First-principles data

A (11-20) slab of ferroelectric lithium metatantalate [R3c, #161] (t<sub>film</sub> = 10.3 Å) was studied in DFT-PBE, where its E<sub>vac</sub> − E<sub>VBM</sub> equals 6.7 eV.
Within DFT (LDA), a (0 0 1) slab of pyrite-type copper disulphide (t<sub>film</sub> = 5.7 Å) is found to have a γ<sub>surf</sub> of 0.4 J m⁻².
A (0 1 0) slab of SrCaSn [Pnma, #62] (t<sub>film</sub> = 7.7 Å) was studied in MACE-MPA-0 (machine-learned potential), where its γ<sub>surf</sub> equals 0.6 J m⁻².
ordered In<sub>0.5</sub>Ga<sub>0.5</sub>As [P3m1, #156] was studied in DFT-HSE06, where its computed lowest direct bandgap equals 0.194 eV. As measured, In0.5Ga0.5As (alloy, F-43m) has a band gap of 0.72 eV (polycrystal, 300 K, direct, n = 5e16 to 2.5e18 cm-3, photoconductivity).
ordered Hf<sub>0.2</sub>Ti<sub>0.8</sub>S<sub>0.6</sub>Se<sub>1.4</sub> [P3m1, #156] was studied in PBE+D3(BJ), where its DOS within ~0.4 eV of E<sub>F</sub> equals 0.278 states/eV per atom.
Within DFT-r2SCAN, ordered Sn<sub>0.5</sub>Ge<sub>0.5</sub>Se<sub>2</sub> [P2<sub>1</sub>/c, #14] (remark: doubtful: it includes the strain energy of another functional's geometry) is found to have a formation energy from the elements of -0.1 eV atom⁻¹.
Within DFT-PBEsol, InGaAl2P3As [Pm] is found to have a computed band gap of 1.1 eV.
Ti<sub>In</sub> in ordered In<sub>0.25</sub>Ga<sub>0.5</sub>Al<sub>0.25</sub>As [P-4m2, #115] (1 of 4 replaced) was studied in r²SCAN+D3(BJ), where its computed largest energy gap near the Fermi level equals 0.334 eV and its computed highest occupied to lowest unoccupied eigenvalue gap equals 0.297 eV.
Cs2SnI6 [Fm-3m] was studied in DFT-r2SCAN, where its cell volume per atom equals 46 Å^3/atom. Measurements on it find a volume of 43.67 Å³/atom (293 K, diffraction).
A (1 0 0) slab of ordered PbSe<sub>0.6</sub>Te<sub>0.4</sub> [C2/m, #12] (t<sub>film</sub> = 12.7 Å) was studied in rSCAN, where its E<sub>vac</sub> − E<sub>VBM</sub> equals 5.0 eV.
Within PBE+D3(BJ), a neutral Sn interstitial in SnSSe [Imma] (24-atom cell, from the pure elements) is found to have a defect formation enthalpy ΔH<sub>f</sub> of 0.0 eV.
Within rSCAN, a neutral As vacancy (site 2 of 3) in Mg3As2 [P42/nmc] (40-atom cell) (remark: doubtful: the moment doesn't fit the electron count, so bands are partly filled on this k-mesh) is found to have a net spin magnetic moment per cell of 0.556 μB and a maximum atom-resolved spin moment of 0.021 μB.